Simulation summary

Crystal & Symmetry & Case & Method & Result & experiment \\
\hline
ordered AlAs0.5P0.5 & P-4m2, #115 & (100) surface plane & DFT-r2SCAN & γ_surf 0.94 J m-2 & - \\
HoRuGa3 & Pm-3m, #221 & - & r2SCAN+rVV10 & bulk modulus B0 128 GPa & - \\
Ta12Al & R-3m, #166 & - & DFT-r2SCAN & average volume per atom 18.2 Å3/atom & - \\
Cu8MgMn7O16 & P-1, #2 & - & r2SCAN+U & shear modulus 47 GPa; Young's modulus E 127 GPa & - \\
tetragonal potassium azide & I4/mcm, #140 & - & DFT-HSE06 & theoretical energy gap 5.57 eV & - \\
Mg2CdSe3 & Cc, #9 & - & G0W0 with spin-orbit coupling & theoretical energy gap 3.39 eV & - \\
titanium orthosilicate & F-43m, #216 & - & r2SCAN+rVV10 & average volume per atom 20.4 Å3/atom & - \\
In10SnS14 & Pm, #6 & - & DFT-r2SCAN & theoretical density 4.78 g/cm³; signed distance to the hull of all other phases (positive above) 25 meV/atom; atomization energy per atom 3.45 eV per atom & In5Sn0.5S7 (alloy, monoclinic): density 4.88 g/cm³ (X-ray) \\
ZrNi2Si2 & I4/mmm, #139 & carbon at an interstitial site (C_i) & DFT-r2SCAN & binding energy of an extra carbon atom to the host lattice -2.63 eV; volume change on inserting one C atom 6.8 Å3; M_tot(host cell + one C atom) − M_tot(host cell) 0.00 μ_B & - \\
Ca4Zr3O10 & Pbca, #61 & (100) surface plane & DFT-r2SCAN & γ_surf 1.22 J m-2 & - \\
Pd6Ag5Ga & Immm & (100) surface & DFT-r2SCAN & γ_surf 1.23 J m-2 & - \\
YHf5N4 & C2/m, #12 & (100) surface plane & DFT-r2SCAN & γ_surf 1.55 J m-2 & - \\
NdMg2Ga4 & Immm, #71 & (013) surface plane & DFT-r2SCAN & γ_surf 0.85 J m-2 & - \\
Li2CaGeO4 & I-42m & - & DFT-HSE06 & theoretical lowest direct bandgap 6.23 eV; theoretical band-gap energy (incl. SOC) 6.17 eV & - \\
CaBi6O4(PO4)4 & P-1, #2 & (001) surface plane & DFT-r2SCAN & Ead (intact H2, r2SCAN) -0.07 eV & - \\
sodium metagermanate & Cmc21, #36 & - & DFT-r2SCAN & hydrogenic donor binding energy 267.4 meV; effective donor Bohr radius aD 5.2 Å; total (electronic + ionic) dielectric constant ε0 for screening of a point charge 5.6 & - \\
Sc4ZrN4 & R-3m, #166 & (10-14) surface plane & DFT-r2SCAN & γ_surf 1.85 J m-2 & - \\
Fe4Ir & I4/m, #87 & (100) surface plane & RPBE & H adsorption energy (RPBE) -0.48 eV; *CO adsorption energy ΔE from RPBE -1.392 eV; RPBE-calculated ΔE_ads(H) − ΔE_ads(CO) 0.91 eV & - \\
BaBPO5 & P3221 & (10-10) surface & HSE06, as a correction to r2SCAN & E_vac − EC (HSE06) 0.50 eV; HSE06 ionization potential of the most stable surface 8.02 eV & - \\
YPd4In6 & P-6m2, #187 & spin-restricted & DFT-r2SCAN & formation enthalpy -0.57 eV per atom & - \\
Sc2Fe & I4/mmm, #139 & - & DFT-r2SCAN & shear modulus 44 GPa; Young's modulus E 109 GPa & - \\
BiIn3S4 & Cc, #9 & magnesium at an interstitial site (Mg_i) & the study of a defect (r2SCAN+rVV10, against HSE06's band edges) & formation energy of the defect with the Fermi level at mid-gap, under growth conditions that favour it 0.76 eV; energy to form the interstitial from its elemental reservoir at a mid-gap Fermi level -1.72 eV & - \\
ScIrAl5 & P4/mmm, #123 & - & DFT-r2SCAN & average volume per atom 17.0 Å3/atom & - \\
ordered Mg0.5Cd0.5Po & R3m, #160 & - & r2SCAN+rVV10 & bulk modulus B0 35 GPa & - \\
langasite-type La3Ga5SnO14 & - & - & HSE06 with spin-orbit coupling where it matters, over all directions & electron effective mass 0.42 m_0 & - \\
Ruddlesden–Popper Sr4Ti3O10 & - & hydrogen at an interstitial site (H_i) & DFT-r2SCAN & volume change on inserting one H atom 6.2 Å3; M_tot(host cell + one H atom) − M_tot(host cell) 0.00 μ_B & - \\
perovskite samarium nickel oxide & Pnma, #62 & - & DFT-r2SCAN & average volume per atom 10.8 Å3/atom & volume 10.96 Å³/atom (diffraction) \\
La4PtO8 & Cmmm, #65 & - & r2SCAN+U+rVV10 & theoretical density 7.84 g/cm³; signed distance to the hull of all other phases (positive above) 99 meV/atom & - \\
Ca3NF3 & Pm-3m, #221 & (100) surface plane & r2SCAN+rVV10 & γ_surf 0.70 J m-2 & - \\
Li4Bi2O5 & P-1, #2 & - & DFT-HSE06 & theoretical energy gap 3.55 eV & - \\
TiSn4O10 & P-1 & - & TASK & theoretical min. direct gap minus Eg (TASK mGGA) 0.21 eV & - \\
BaCaFeN2 & C2/m, #12 & neutral iron vacancy (V_Fe), Fe-rich & DFT-r2SCAN & ΔEf 1.96 eV & - \\